Compound	Symmetry	Functional	Remark	Mean atomic volume [Å³ per atom]	lab value
LaRu2GeAs	I4mm	optB86b-vdW	-	18.7	-
SO3	Pnma	HSE12s+SOC	doubtful: it relaxed to a cell whose proportions differ from the given one's by over 8%	12.1	SO3 (Pna21): volume 14.49 Å³/atom (diffraction)
LiBaSH	P4/nmm	MACE-MPA-0 (machine-learned potential)	-	21.9	-
Ti2InAl	P4/mmm	WC	-	17.3	-